## Sc5C3N [P63mc], at 1.5 GPa
DFT (PBEsol) results
cell length a: 3.694 Å
unit-cell parameter c: 22.83 Å
density: 3.383 g/cm³
average distance from each atom to its closest neighbor: 2.124 Å
smallest first-neighbour distance of scandium: 2.055 Å
longest center-to-vertex distance in the Sc coordination polyhedron: 2.302 Å

## ordered Hf0.5Zr0.5Se2 [P2_1/m, #11], -3% uniaxial strain along [100], other dimensions held
DFT (PBE) results
computed direct gap Eg,dir: 0.759 eV

## InZnScO4 [R3m, #160]
r²SCAN+rVV10 results
computed direct gap Eg,dir: 1.872 eV

## GeBiSbTe4 [I-4m2, #119]
SevenNet-0 (machine-learned potential) results
remark: without LO-TO splitting
highest phonon wavenumber at q = 0 (without LO–TO splitting): 104 cm⁻¹

## CdCu [Pm-3m, #221]
PET-OMat-S (machine-learned potential) results
remark: without LO-TO splitting
highest phonon wavenumber at q = 0 (without LO–TO splitting): 154 cm⁻¹

## GaIn2P3 [Cm, #8]
DFT (PBE) results
orientationally averaged effective hole mass (harmonic average): 0.152 m0

## ordered Ta0.5Nb0.5MoS4 [Imm2, #44], -1% biaxial strain in the (010) plane
PBE+D3(BJ) results
longest center-to-vertex distance in the Ta coordination polyhedron: 2.443 Å
perpendicular strain ε⊥ along the (010) normal: 0.266 %

## CuCdPb2O4 [P4mm]
rev-vdW-DF2 results
mean atomic volume: 16.2 Å^3/atom

## TaSi3C2Ge2 [P3m1]
r²SCAN+rVV10 results
remark: doubtful: it includes the strain energy of another functional's geometry
formation energy: 0.15 eV per atom

## VZnNaF6 [P4_2nm, #102]
PBE+U results
cell length a: 4.898 Å
unit-cell parameter c: 9.687 Å

## CuAu-ordered Ga0.5Al0.5N
DFT (PBEsol) results
computed direct gap Eg,dir: 2.712 eV

## SnS [P6_3/mmc, #194]
PET-MAD-S 1.6 (machine-learned potential) results
energy per atom referenced to the Cmcm structure: 126.6 meV per atom

## W3MoO12 [P4/mmm], at 3 GPa
DFT-LDA results
mean atomic volume: 13.4 Å^3/atom

## NbHfN2 [P-6m2, #187]
PET-OMAD-S (machine-learned potential) results
GH: 138.7 GPa
polycrystalline Young's modulus (Hill): 354.2 GPa
c11: 460.6 GPa
c12: 166.9 GPa
c13: 165.9 GPa
c33: 458.8 GPa

## rock-salt VO
DFT-LDA results
remark: not the ground state; doubtful
mean atomic volume: 8.5 Å^3/atom
measured: volume = 8.57 Å³/atom (diffraction)

## AgCuCl2 [P4/mmm, #123]
DFT (PBE) results
lowest optical phonon frequency at Γ (imaginary shown as negative): -108.4 cm⁻¹

## δ′-NbN [P6_3/mmc, #194], +2% uniaxial strain along [0001], other dimensions held
DFT (PBE) results
average distance from each atom to its closest neighbor: 2.231 Å
smallest first-neighbour distance of nitrogen: 2.231 Å
longest center-to-vertex distance in the N coordination polyhedron: 2.231 Å

## B2AsSb [P-4m2, #115], +2% biaxial strain in the (001) plane, other dimensions held
WC results
strain energy: 10.60 meV per atom
half-trace of the in-plane stress tensor (compression negative): 5.008 GPa

## WMoN2 [P3m1]
SevenNet-0 (machine-learned potential) results
GH: 32.01 GPa
polycrystalline Young's modulus (Hill): 92.53 GPa
c11: 333.5 GPa
c12: 222.7 GPa
c13: 225.6 GPa
c33: 625.0 GPa

## Cs2AgSbI6 [P4/mmm], +1.2% biaxial strain in the (100) plane
SevenNet-l3i5 (machine-learned potential) results
mean atomic volume: 45.9 Å^3/atom

## Ta3HfSi4 [Pmm2, #25]
rev-vdW-DF2 results
density of states within about 0.2 eV of the Fermi energy: 0.410 states/eV per atom

## InTi3 [Pm-3m, #221]
PET-OMat-S (machine-learned potential) results
lowest optical phonon frequency at Γ (imaginary shown as negative): 152.7 cm⁻¹

## Sc5YN6 [Pmmm, #47]
PET-MAD-S 1.6 (machine-learned potential) results
mean atomic volume: 11.8 Å^3/atom

## ordered SnSSe0.5Te0.5 [P3m1, #156], +1% biaxial strain in the (0001) plane
PBE+D3(BJ) results
cell length a: 3.828 Å
unit-cell parameter c: 12.04 Å
density: 5.521 g/cm³
average distance from each atom to its closest neighbor: 2.714 Å
smallest first-neighbour distance of sulfur: 2.630 Å
longest center-to-vertex distance in the S coordination polyhedron: 2.640 Å

## rock-salt NiO
LAK results
remark: not the ground state
computed bandgap energy: 1.24 eV
measured: band gap = 4.3 eV (rocksalt (cubic))

## Ge2CO2, ultrathin sheet, -1.5% biaxial strain in its plane
PBE+D3(BJ) results
E_vac − E_CBM: 5.73 eV

## LiGa3 [Pm-3m, #221]
DFT (r2SCAN) results
lowest optical phonon frequency at Γ (imaginary shown as negative): 96.49 cm⁻¹

## Ni2Hf [Fd-3m, #227], on the lattice of HfZn2
vdW-DF-cx results
lowest optical phonon frequency at Γ (imaginary shown as negative): 40.89 cm⁻¹

## MnCl2 [P-3m1, #164]
DFT (PBEsol) results
remark: not the ground state
magnetization M: 1.67 Bohr magnetons per atom

## PtNi [R-3m, #166]
WC results
density of states within about 0.2 eV of the Fermi energy: 1.583 states/eV per atom
mean magnitude of the group velocity on the Fermi surface: 2.954 10⁵ m/s
spin polarization ratio near the Fermi energy: -58.53 %
largest single-site spin moment (m_max): 0.793 μ_B
measured: Ni0.5Pt0.5 (alloy, Fm-3m): ordered moment = 0.28 μB (for Ni, magnetic diffuse neutron scattering)

## Hf4TiB5 [Immm]
DFT (r2SCAN) results
mean atomic volume: 13.6 Å^3/atom

## Cr2ZrN3 [P-3m1, #164]
optB86b-vdW results
density of states within about 0.2 eV of the Fermi energy: 0.358 states/eV per atom
spin polarization ratio near the Fermi energy: 11.91 %
largest single-site spin moment (m_max): 2.392 μ_B